Simulation summary

r²SCAN run on tetragonal VWRh6 (space group P4/mmm) finished: nearest neighbours (Rh–Rh) = 2.68 Å, nearest neighbours (V–Rh) = 2.68 Å, nearest neighbours (W–Rh) = 2.69 Å
r²SCAN run on AgCu2GaS4 (space group I-42m) finished: shear modulus = 17.4 GPa, Young's modulus = 48.7 GPa, Poisson ratio = 0.40, density = 4.67 g/cm³, hydrostatic bulk modulus = 80.0 GPa, universal anisotropy index = 2.4
r²SCAN run on monoclinic Pr(SO4)(OH) (space group P21/c) finished: electrons per atom (filled shells, O 2p) = 4.9, band centre from the valence band top (filled shells, O 2p) = -2.52 eV
r²SCAN run on monoclinic Ca2AlSn (space group P21/m) finished: shear modulus = 28.2 GPa, Young's modulus = 68.7 GPa, Poisson ratio = 0.22, density = 3.19 g/cm³, hydrostatic bulk modulus = 40.3 GPa, universal anisotropy index = 0.39
r²SCAN run on orthorhombic BaRhAl2 (space group Pnma) finished: states at the Fermi level = 0.65 per eV per atom
HSE run on tetragonal RbBa2BiO (space group P4/mmm) finished: calculated least direct gap = 0.52 eV, calculated band gap with spin-orbit coupling = 0.00 eV
r²SCAN+rVV10 run on tetragonal LaInAs (space group P4/nmm) finished: shear modulus = 29.8 GPa, Young's modulus = 77.0 GPa, Poisson ratio = 0.29, density = 6.45 g/cm³, hydrostatic bulk modulus = 61.9 GPa, universal anisotropy index = 3.0
r²SCAN+U+rVV10 run on monoclinic Cs2CoPdO4 (space group C2/m) finished: quadrupole coupling size (Co) = 66.8 MHz, highest NQR line (Co) = 14.0 MHz, field gradient Vzz (O) = -3.78 ×10²¹ V/m², field gradient's asymmetry (O) = 0.80, quadrupole coupling size (O) = 2.34 MHz, highest NQR line (O) = 0.639 MHz
r²SCAN+U+rVV10 run on VBr2 (space group P-3m1) finished: mean electron mass = 3.50 electron masses
HSE run on orthorhombic SiO2 (space group Pnnm) finished: calculated least direct gap = 7.49 eV, calculated band gap with spin-orbit coupling = 7.45 eV [experiment: SiO2 (P42/mnm): optical gap = 8.75 eV (single crystal, 290 K, optical absorption threshold); SiO2 (amorphous, fused silica): band gap = 9.0 eV (298 K)]
r²SCAN run on Ti3CBi (space group Cmcm) finished: electrons per atom (filled shells, Bi 6p) = 3.7, band centre from the Fermi level (filled shells, Bi 6p) = -3.82 eV
r²SCAN run on orthorhombic Sr2CuZrS5 (space group Cmc21) finished: states at the Fermi level per eV per atom of its element (Sr 4d) = 0.037, states at the Fermi level per eV per atom of its element (Cu 3d) = 0.85, states at the Fermi level per eV per atom of its element (Zr 4d) = 0.11, states at the Fermi level per eV per atom of its element (S 3p) = 0.41